Computed values

Formula & Symmetry & Case & Method & Remark & Result & experiment \\
\hline
AgCs₃H₄ & Imm2, No. 44 & - & N12-SX & - & theoretical VBM–CBM gap 3.0 eV & - \\
ReO3 & P6/mmm & on the lattice of WO3 & TM & - & theoretical VBM–CBM gap 0.0 eV & unstrained ReO3 (Pm-3m): band gap 0 eV (metallic, no gap) \\
PtSbSe & P2₁3, No. 198 & - & DFT (PBEsol) & - & unit-cell parameter a 6.331 Å; crystallographic density Dx 10.36 g/cc; average distance from each atom to its closest neighbor 2.624 Å; min. NN distance for Pt 2.614 Å & a = 6.33 Å \\
K2NiF4-type calcium orthogermanate & I4/mmm, No. 139 & under biaxial strain of +0.75% in the (100) plane & DFT (r2SCAN) & - & lowest photon energy hν with α ≥ 10 μm⁻¹ 5.240 eV; reflectance at 589 nm 10.31 %; 589 nm refractive index 1.946; imaginary part of the refractive index at 589 nm 0.000; 193 nm refractive index 2.526; imaginary part of the refractive index at 193 nm 0.415 & - \\
C₈H₆S₂ & P2₁/c, No. 14 & uniaxial ε_[001] = +1.5%, ε⊥ = 0 & HSE06+D3 & - & theoretical VBM–CBM gap 3.5 eV & - \\
PtTi₂Hf & Ama2, No. 40 & - & DFT (r2SCAN) & - & density of states N(E) averaged over approximately EF ± 0.2 eV 1.164 states/eV per atom & - \\
Ti₂Cl₃Br₃ & Amm2, No. 38 & under biaxial strain of +3% in the (010) plane & HSE06+D3(BJ) & - & theoretical VBM–CBM gap 1.6 eV & - \\
MnCoAl & I4mm & on the lattice of MnCoGa & DFT (PBEsol) & - & average distance from each atom to its closest neighbor 2.466 Å; average distance from the Al site to its 14 nearest neighbors 2.683 Å & - \\
Co3Si & P63/mmc & - & DFT (PBEsol) & - & average volume per atom 10 A^3/atom & - \\
Br (bromine) & Cmce, No. 64 & - & rev-vdW-DF2 & doubtful & electron band mass 2.07 m_0 & - \\
Hf6PdSn & P3 & on the lattice of Ti6PdSn & HSEsol & - & density of states N(E) averaged over approximately EF ± 0.4 eV 0.556 states/eV per atom & - \\
NbMn₂MgO₆ & P1, No. 1 & - & r²SCAN+rVV10 & - & mh* (harmonic average over directions) 2.689 m_0; maximum site-projected spin moment 4.187 Bohr magnetons & - \\
PtCo2Ni2Al5 & R3m & - & DFT (PBEsol) & - & E_form -0.7 eV per atom & - \\
Co₅USi₃ & P4/mmm, No. 123 & under biaxial strain of +0.75% in the (001) plane & PBEsol+SOC & - & density of states N(E) averaged over approximately EF ± 0.2 eV 1.551 states/eV per atom; maximum site-projected spin moment 1.118 Bohr magnetons; highest atom-resolved orbital moment mL in absolute value 1.937 Bohr magnetons & - \\
WMo4Si3 & I4/mcm & - & DFT (PBEsol) & - & theoretical VBM–CBM gap 0.0 eV & - \\
Al₃GaInSb₅ & Cm, No. 8 & under biaxial strain of +1.6% in the (001) plane & PET-OMat-S+D3(BJ) (machine-learned potential) & - & average volume per atom 31 A^3/atom & - \\
Mn₂GeSe₄ & I-42m, No. 121 & uniaxial ε_[001] = -2.4%, ε⊥ = 0 & DFT (PBEsol) & - & maximum site-projected spin moment 3.846 Bohr magnetons; MAE per atom (> 0 for easy axis) -0.106 meV atom⁻¹; E_MCA/V (easy axis positive) -0.729 MJ/m³; orbital moment of the most magnetic element 0.017 Bohr magnetons; E(ε) − E(0) 2.914 meV atom⁻¹ & - \\
C₆F₄BrNO & P2₁, No. 4 & - & rVV10 & without LO-TO splitting & maximum zone-center phonon frequency (no LO-TO splitting) 1575 cm^-1 & - \\
Cu₂MgSiTe₃S & Pc, No. 7 & - & TASK & - & lowest photon energy hν with α ≥ 10 μm⁻¹ 2.600 eV; reflectance at 589 nm 25.63 %; 589 nm refractive index 3.050; imaginary part of the refractive index at 589 nm 0.060; 193 nm refractive index 2.392; imaginary part of the refractive index at 193 nm 1.890 & - \\
AuNi2In2 & I4mm & - & PET-OMat-S (machine-learned potential) & - & average volume per atom 17 A^3/atom & - \\
Sn₂CsBr₅ & I4/mcm, No. 140 & +3% [110] uniaxial strain & PBEsol+D3 & - & electron band mass 0.40 m_0 & - \\
MgPbSnSe3 & P3m1 & on the lattice of MgPbSnS3 & DFT (r2SCAN) & - & bulk modulus B 90 GPa & - \\
PbIrBa & P4/nmm, No. 129 & - & DFT (PBEsol) & - & E_form -0.2 eV per atom & - \\
CoCa₃C₄ & C2/m, No. 12 & - & DFT (r2SCAN) & - & bulk modulus B 74 GPa & - \\
TiHfMg₂N₄ & P1, No. 1 & - & PET-OMAD-S (machine-learned potential) & - & average volume per atom 10 A^3/atom & - \\
RuPt6Ni & P4/mmm & on the lattice of RuIr6Ni & LDA (VWN) & doubtful & net magnetic moment μ 0.0 μB/atom & - \\
Ag₂S₃ & Immm, No. 71 & - & r²SCAN+SOC & - & average volume per atom 19 A^3/atom & - \\
Y₃Sb₂Te & P-3m1, No. 164 & - & DFT (PBEsol) & - & density of states N(E) averaged over approximately EF ± 0.2 eV 0.300 states/eV per atom; Hill shear modulus 38.18 GPa; isotropic Young's modulus in the Voigt–Reuss–Hill (VRH) scheme 95.89 GPa; C11 114.4 GPa; C12 33.48 GPa; C13 49.52 GPa & - \\
HgBeSi₂As₄ & I-4, No. 82 & - & DFT-LDA & doubtful: it includes the strain energy of another functional's geometry & E_form -0.1 eV per atom & - \\
copper aluminate spinel & - & -0.5% [001] uniaxial strain & PBEsol+DMFT & - & largest paramagnetic-state d-shell local moment at long times 0.947 Bohr magnetons; maximum equal-time d-shell moment 0.976 Bohr magnetons & - \\
B6As5Sb & Cm & - & PET-OMAD-S (machine-learned potential) & - & elastic Debye temperature θD 571.1 K & - \\
V₂Ta₅ & R-3m, No. 166 & - & PET-OMat-S (machine-learned potential) & - & Hill shear modulus 31.75 GPa; isotropic Young's modulus in the Voigt–Reuss–Hill (VRH) scheme 89.96 GPa; C11 223.2 GPa; C12 156.1 GPa; C13 161.9 GPa; C33 214.9 GPa & - \\